| crystal | space group | system | theory | result | experimental value |
|---|---|---|---|---|---|
| Mn$_2$BiCl | P$\bar{6}$m2 | - | GGA-PBE | largest spin moment on one atom 4.102 μB | - |
| KLaRu$_2$O$_6$ | I$\bar{4}$2m | (001) biaxial strain, ε = +1.5% | HSE | largest spin moment on one atom 1.401 μB | - |
| LaBi$_2$FeO$_6$ | R3 | under 15 GPa | r²SCAN | largest spin moment on one atom 4.054 μB | - |
| ZnCr2Se4 | Fd-3m | - | GGA-PBEsol | largest spin moment on one atom 3.181 μB | ordered moment = 3.04 μB (for Cr, at 1.5 K, by neutron diffraction, on a powder) |
| CdCuAl$_4$O$_8$ | F$\bar{4}$3m | +2% biaxial strain in (001), no Poisson relaxation | vdW-DF | largest spin moment on one atom 0.574 μB | - |
| NiO | - | two-dimensional crystal | HSEsol | largest spin moment on one atom 0.000 μB | - |
| CrOBr | - | two-dimensional crystal, -3% equibiaxial in-plane strain | r²SCAN | largest spin moment on one atom 2.878 μB | - |
| CoBr$_2$ | P$\bar{3}$m1 | (10$\bar{1}$0)-layered antiferromagnetic order | rev-vdW-DF2 | largest spin moment on one atom 2.247 μB; energy relative to the ferromagnetic start -5.25 meV per Co atom | CoBr2 (P-3m1): ordered moment = 2.8 μB (for Co, neutron diffraction) |
| KNaCr2Se4 | C2/m | spins alternating (100) planes | optB86b-vdW+U | largest spin moment on one atom 3.356 μB | - |
| Li$_4$In$_3$CoO$_8$ | C2/m | - | PBE+U | largest spin moment on one atom 0.000 μB | - |
| KNaMnF$_4$ | Amm2 | - | r²SCAN | largest spin moment on one atom 4.146 μB | - |
| EuIr$_2$Ga$_2$ | P4/nmm | - | PBE+U | largest spin moment on one atom 6.690 μB | - |